{"formula": "Co3RhSn3Ge3Te6", "sg": "R3", "xc": "r²SCAN", "volume [Å³ per atom]": 22.8}
{"formula": "nickel palladium phosphide NiPdP4", "sg": "P-1", "xc": "r2SCAN+rVV10", "volume [Å³ per atom]": 15.6}
{"formula": "HfTiO4", "sg": "Pnc2", "xc": "r²SCAN", "volume [Å³ per atom]": 11.3}
{"formula": "NaCl-type magnesium selenide", "xc": "r2SCAN+rVV10", "volume [Å³ per atom]": 20.3}
{"formula": "CsNi2Ge2", "sg": "I4/mmm", "xc": "r²SCAN", "volume [Å³ per atom]": 23.1}
{"formula": "PtAuInBi intermetallic", "sg": "Pmm2", "xc": "r²SCAN", "volume [Å³ per atom]": 22.8}
{"formula": "MgNi2Sn intermetallic", "sg": "Fm-3m", "xc": "r²SCAN", "volume [Å³ per atom]": 14.3, "experiment": "volume 14.17 Å³/atom (diffraction)"}
{"formula": "MgBeTeS", "sg": "R3m", "xc": "r2SCAN+rVV10", "volume [Å³ per atom]": 22.7}
{"formula": "MnZnAl2Sb2Te2", "sg": "R3m", "xc": "r2SCAN+rVV10", "volume [Å³ per atom]": 29.4}
{"formula": "magnesium manganese oxide Mg3MnO4", "sg": "Pm-3m", "xc": "r2SCAN+U", "volume [Å³ per atom]": 9.8}
{"formula": "Bi2O2ICl", "sg": "P4mm", "xc": "r2SCAN+rVV10", "volume [Å³ per atom]": 21.6}
{"formula": "calcium oxide", "sg": "P63/mmc", "xc": "HSE", "volume [Å³ per atom]": 13.9, "experiment": "CaO (Fm-3m): volume 13.92 Å³/atom (298 K, diffraction)"}
{"formula": "LuAG garnet", "xc": "r²SCAN", "volume [Å³ per atom]": 10.5}
{"formula": "Ti3Mn2Ni5Sb5", "sg": "Imm2", "xc": "r²SCAN", "volume [Å³ per atom]": 17.2}
{"formula": "PtAu4", "sg": "R-3m", "xc": "r²SCAN", "volume [Å³ per atom]": 17.0}
{"formula": "Chevrel-phase lanthanum molybdenum sulfide", "xc": "r²SCAN", "volume [Å³ per atom]": 18.8}